Calculated properties

compound	symmetry	system	theory	result	experiment
perovskite CuSeO3	Pnma	-	r²SCAN+U	magnetic moment 0.2 μ_B/atom	saturation moment per atom 0.16 μB (powder, SQUID magnetometry in 1 T)
Al4CON2	I-42m	temperature: 300	HSE06	highest principal lattice thermal conductivity at 300 K from the Peierls–Boltzmann equation with the HSE06 hybrid functional 87.16 W/m-K; average isotopically pure lattice thermal conductivity at 300 K (BTE, HSE06) 87.20 W/m-K; four-phonon scattering fraction for heat-carrying phonons at 300 K (BTE, HSE06) 4.0 %; κ-weighted median phonon MFP (HSE06, BTE, 300 K) 71.0 nm; κph(300 K) along a from HSE06 Boltzmann transport calculations 87.05 W/m-K; lattice contribution to the thermal conductivity along b at 300 K (Boltzmann transport, HSE06 hybrid functional) 87.05 W/m-K	-